{"formula": "CaMg₂As₂", "sg": "#164", "xc": "LDA", "mean atomic volume [Å3/atom]": 22.5, "experiment": "volume = 23.26 Å³/atom (diffraction)"}
{"formula": "BNO4", "sg": "I-4", "xc": "rev-vdW-DF2", "mean atomic volume [Å3/atom]": 8.1}
{"formula": "GaAlN2", "sg": "P4/mmm", "case": "+2.4% biaxial strain in the (001) plane", "xc": "PBEsol", "mean atomic volume [Å3/atom]": 9.1}
{"formula": "antiperovskite Ca₃NSb", "case": "+1.2% uniaxial deformation along [001]", "xc": "PBE+D3", "mean atomic volume [Å3/atom]": 22.6, "experiment": "unstrained Ca3NSb (Pm-3m): volume = 22.87 Å³/atom (diffraction)"}
{"formula": "RbO₃I", "sg": "#160", "xc": "PBEsol", "mean atomic volume [Å3/atom]": 17.9, "experiment": "RbO3I (Pm-3m): volume = 18.47 Å³/atom (diffraction)"}
{"formula": "B2 RhIn", "xc": "r²SCAN+SOC", "mean atomic volume [Å3/atom]": 16.5, "experiment": "volume = 16.32 Å³/atom (diffraction)"}
{"formula": "NbW₂", "sg": "#139", "xc": "LDA", "mean atomic volume [Å3/atom]": 16.0}
{"formula": "calcite-type ScBO₃", "sg": "#167", "xc": "PET-MAD-S 1.6 (machine-learned potential)", "mean atomic volume [Å3/atom]": 10.0, "experiment": "volume = 9.93 Å³/atom (diffraction)"}
{"formula": "cristobalite-type BAsO₄", "sg": "#82", "case": "+0.5% biaxial strain parallel to (001)", "xc": "MACE-MPA-0 (machine-learned potential)", "mean atomic volume [Å3/atom]": 12.4, "experiment": "unstrained BAsO4 (I-4): volume = 11.26 Å³/atom (diffraction)"}
{"formula": "Cu3Au-type VIr₃", "xc": "PBE", "mean atomic volume [Å3/atom]": 14.1, "experiment": "volume = 13.83 Å³/atom (diffraction)"}
{"formula": "CaCP₂", "sg": "#166", "xc": "PBEsol", "mean atomic volume [Å3/atom]": 26.3}
{"formula": "CsCl-type RuSi", "sg": "Pm-3m", "xc": "LDA", "mean atomic volume [Å3/atom]": 12.2}
{"formula": "ordered Rb₀.₅K₀.₅Br", "sg": "#123", "xc": "PET-OMAD-S (machine-learned potential)", "mean atomic volume [Å3/atom]": 37.8}
{"formula": "TaWMo2", "sg": "Fm-3m", "xc": "r²SCAN", "mean atomic volume [Å3/atom]": 16.2}
{"formula": "B2 MgAg", "sg": "Pm-3m", "xc": "PBEsol", "mean atomic volume [Å3/atom]": 17.7, "experiment": "volume = 16.85 Å³/atom (diffraction)"}
{"formula": "rock-salt ScS", "sg": "Fm-3m", "xc": "LDA", "mean atomic volume [Å3/atom]": 16.7, "experiment": "volume = 17.23 Å³/atom (diffraction)"}
{"formula": "zincblende AlP", "sg": "#216", "case": "pressurized to 8 GPa", "xc": "rSCAN", "mean atomic volume [Å3/atom]": 18.9}
{"formula": "zinc-blende AlAs", "sg": "F-43m", "case": "+0.8% biaxial strain in the (111) plane", "xc": "PBE+D3", "mean atomic volume [Å3/atom]": 23.4, "experiment": "unstrained AlAs (F-43m): volume = 22.67 Å³/atom (diffraction)"}
{"formula": "LiZnGe", "sg": "#186", "xc": "r²SCAN", "mean atomic volume [Å3/atom]": 16.2, "experiment": "LiZnGe (P-6m2): volume = 16.49 Å³/atom (diffraction)"}
{"formula": "wurtzite BP", "case": "+2% uniaxial deformation along [0001]", "xc": "GFN1-xTB (tight binding)", "mean atomic volume [Å3/atom]": 12.2, "experiment": "unstrained BP (F-43m): volume = 11.68 Å³/atom (diffraction)"}
{"formula": "AlB₂P₃", "sg": "#119", "xc": "PET-MAD-S 1.6 (machine-learned potential)", "mean atomic volume [Å3/atom]": 14.2}
{"formula": "NaTl-type LiGa", "xc": "PBEsol", "mean atomic volume [Å3/atom]": 14.5, "experiment": "volume = 14.67 Å³/atom (diffraction)"}
{"formula": "hcp Re", "sg": "#194", "case": "-1.2% biaxial strain parallel to (0001)", "xc": "PBE", "mean atomic volume [Å3/atom]": 14.7, "experiment": "unstrained Re (P63/mmc): volume = 14.71 Å³/atom (diffraction)"}
{"formula": "InGaO₃ II", "case": "pressurized to 9 GPa", "xc": "LDA", "mean atomic volume [Å3/atom]": 11.0, "experiment": "InGaO3 (P63/mmc) at ambient pressure: volume = 11.42 Å³/atom (diffraction)"}
{"formula": "B2NP", "sg": "P-4m2", "case": "+3% uniaxial strain along [001]", "xc": "r²SCAN", "mean atomic volume [Å3/atom]": 8.9}
{"formula": "cubic ScN", "case": "-1.2% biaxial strain parallel to (001)", "xc": "r²SCAN", "mean atomic volume [Å3/atom]": 11.2, "experiment": "unstrained ScN (Fm-3m): volume = 10.94 Å³/atom (diffraction)"}
{"formula": "elpasolite Cs₂NaYCl₆", "xc": "LDA", "mean atomic volume [Å3/atom]": 28.0, "experiment": "volume = 30.97 Å³/atom (diffraction)"}
{"formula": "Ga2BP3", "sg": "P3m1", "xc": "r²SCAN", "mean atomic volume [Å3/atom]": 17.6}
{"formula": "Ni4GeSi3", "sg": "R3", "xc": "LDA", "mean atomic volume [Å3/atom]": 11.3}
{"formula": "15R-SiC", "xc": "PET-MAD-S 1.6+D3(BJ) (machine-learned potential)", "mean atomic volume [Å3/atom]": 10.2, "experiment": "SiC (P3m1): volume = 10.34 Å³/atom (diffraction)"}
{"formula": "TiWN₂", "sg": "#187", "xc": "PET-OMAD-S (machine-learned potential)", "mean atomic volume [Å3/atom]": 9.7}
{"formula": "D022 TiAl₃", "xc": "LDA", "mean atomic volume [Å3/atom]": 15.0}